HSE06 gives vacancy-ordered double perovskite Cs2HfBr6 (space group Fm-3m) a calculated least direct gap of 4.39 eV.
PBE predicts that CaY2Ni3Sb3 (space group P3m1) has a net moment of 0.00 μB/atom.
r2SCAN+rVV10 predicts that LuAgSe₂ (space group P-42₁m, #113) has a calculated band gap of 1.37 eV.
r2SCAN+rVV10 gives Rb₂Hg₃Se₄ (space group Ibam, #72) a calculated least direct gap of 1.68 eV.
BEEF-vdW predicts that Cs4Sn2S5 (space group Cm) (compare: mixture) has a formation energy in BEEF-vdW of -1.031 eV per atom, a spread of the formation energy over BEEF-vdW's ensemble of 0.102 eV per atom, a spread of the energy above the mixture of its competing phases of 13 meV per atom and a share of the ensemble in which it lies below the mixture of its competing phases of 26 %.
r2SCANh gives BaCdO₂ (space group P3₁21, #152) a volume of 19.5 Å³/atom. Experiment gives BaCdO2 (Pnma) a volume of 16.86 Å³/atom (diffraction).
r2SCAN+U predicts that SrFe₂O₄ (space group Ama2, #40) has a volume of 15.0 Å³/atom. Experiment gives SrFe2O4 (P21/c) a volume of 14.32 Å³/atom (diffraction).
HSE06 predicts that FrLaS₂ (space group R-3m, #166) has a calculated least direct gap of 3.45 eV.
DD-r2SCANH with spin-orbit coupling predicts that La₂Be₂TiO₇ (space group P-42₁m, #113) has a calculated band gap of 6.62 eV.
r2SCAN+U gives tetragonal La2CoO4 (space group I4/mmm) an energy of formation of -3.02 eV/atom.
r2SCAN gives NaBiTi₂O₆ (space group Fm-3m, #225) a shear modulus of 100 GPa and a Young's modulus of 257 GPa.
r2SCAN predicts that NbFe₄Al₅ (space group P4/nmm, #129) has a net moment of 0.00 μB/atom.
r2SCAN+U predicts that BaGd₂CoO₅ (space group Immm, #71) has a largest atomic moment of 6.85 μB, a magnetisation of 0.00 T and a lead of parallel spins over the best other order of -21 meV per magnetic atom.
r2SCAN predicts that Bi₂CoCrO₆ (space group R3, #146) has a net moment of 0.30 μB/atom.
r2SCAN predicts that LiScPdSi₂ (space group I-4m2, #119) (no spin) has a density of 4.61 g/cm³, a cohesive energy of 4.53 eV/atom and a states at Fermi level of 0.27 per eV per atom.
r2SCAN gives K2CuMoF6 (space group Fm-3m) a calculated band gap of 1.55 eV.
r2SCAN+rVV10 gives Sr₄Bi₂O (space group I4/mmm, #139) an energy of formation of -1.74 eV/atom.
LDA gives HfOsSi (space group F-43m) a volume of 17.8 Å³/atom.
r2SCAN predicts that SrEuNBr (space group P6₃mc, #186) has a density of 5.89 g/cm³, an energy above competing phases of 23 meV/atom and a cohesive energy of 4.07 eV/atom.
r2SCAN+U+rVV10 gives LuCoO₃ (space group Pnma, #62) an energy of formation of -2.50 eV/atom.
r2SCAN predicts that MgCuAs (space group Pnma, #62) has a volume of 16.2 Å³/atom. When MgCuAs (P4/nmm) is measured, the volume is 16.31 Å³/atom (diffraction).
r2SCAN predicts that La3TiP5 (space group P63/mcm) has a net moment of 0.00 μB/atom.
r2SCAN gives Ra₉Pr₄W₁₁O₄₈ (space group P-4, #81) (remark: 4f levels left out) a calculated least direct gap of 2.52 eV.
r2SCAN+U gives NiCo3GeO8 (space group R3m) a density of 5.66 g/cm³, an energy above competing phases of 122 meV/atom and a states at Fermi level of 0.15 per eV per atom.
the learned potential PET-MAD, at its own relaxed structure and not DFT's predicts that Y₃ScO₆ (space group Cmc2₁, #36) has a volume, as a learned potential alone relaxes it of 13.50 Å³ per atom, a formation energy, as a learned potential alone relaxes it of -3.830 eV per atom and an energy above rivals, as a learned potential alone relaxes it of 69 meV per atom.
r2SCAN+rVV10 gives MnBr2 (space group P-1) a density of 4.60 g/cm³, an energy above competing phases of 20 meV/atom and a cohesive energy of 3.34 eV/atom. As measured, MnBr2 (P-3m1) has a density of 4.38 g/cm³ (given as specific gravity) and a cohesive energy of 3.09 eV per atom (heats of formation).
HSE06 gives Pb₂BeF₆ (space group C2/c, #15) a calculated least direct gap of 6.14 eV, a density of 6.76 g/cm³ and an energy above competing phases of 1 meV/atom.
r2SCAN gives LuMg₃ (space group R-3m, #166) a net moment of 0.00 μB/atom.
r2SCAN+rVV10 gives Cs₂PdBr₄ (space group P4₂/mnm, #136) a calculated band gap of 1.55 eV.
r2SCAN predicts that PaIr (space group Cmcm, #63) has an energy of formation of -0.97 eV/atom.
r2SCAN+rVV10 gives K₂CuPdCl₆ (space group Pc, #7) an energy of formation of -1.39 eV/atom.
r2SCAN gives LuIr₂Be₃ (space group P6/mmm, #191) a net moment of 0.09 μB/atom.